Simulation summary

Task: estimate the MACE-MPA-0 (machine-learned potential) result for Ag₃Bi (space group Pmmn).
Answer: bulk modulus 61 GPa

Task: estimate the HSE06 hybrid DFT result for ordered VS₀.₅Te₁.₅ (space group P3̄m1) (remark: doubtful: it includes the strain energy of another functional's geometry).
Answer: energy of formation -0.6 eV per atom

Q: What does SevenNet-l3i5 (machine-learned potential) give for Sn₂GeC₉ (space group P3m1)?
A: The lowest optical phonon at the zone centre (negative if imaginary) is 30.95 cm⁻¹.

When Si (Fd-3m) is measured, the volume is 20.02 Å³/atom (diffraction).
Q: What does Tersoff (force field) give for Si (space group P4₃2₁2)?
A: The volume is 19 Å³ per atom.

Task: estimate the vdW-DF-C09 result for In2Bi2S5 (space group P-3m1).
Answer: volume 24 Å³ per atom

Task: estimate the optB88-vdW result for CdZnGeO₄ (space group Imma) (remark: doubtful: it includes the strain energy of another functional's geometry).
Answer: energy of formation -1.6 eV per atom

Q: What does HSE06 hybrid DFT give for InAl₅AsSb₅ (space group P3m1) (+1.5% biaxial strain in the (11-20) plane)?
A: The lowest optical phonon at the zone centre (negative if imaginary) is 33.01 cm⁻¹.

Task: estimate the HSE06 hybrid DFT result for RbCsHg2As2 (space group P-3m1).
Answer: volume 34 Å³ per atom

Q: What does HSE06 hybrid DFT give for BaIrSiO₆ (space group P312) (+1% uniaxial strain along [11-20])?
A: The largest spin moment on one atom is 1.357 μB, the energy relative to the unstrained cell is 0.741 meV/atom and the uniaxial stress, positive in tension is 1.737 GPa.

Task: estimate the DFT (PBEsol) result for MoRh (space group P4/mmm) (remark: without LO-TO splitting).
Answer: top optical phonon 191 cm⁻¹

Q: What does MACE-MPA-0 (machine-learned potential) give for CuAuAg₄ (space group C2/m)?
A: The volume is 17 Å³ per atom.

Q: What does HSE06 hybrid DFT give for RbBrF (space group I4/mmm)?
A: The volume is 28 Å³ per atom.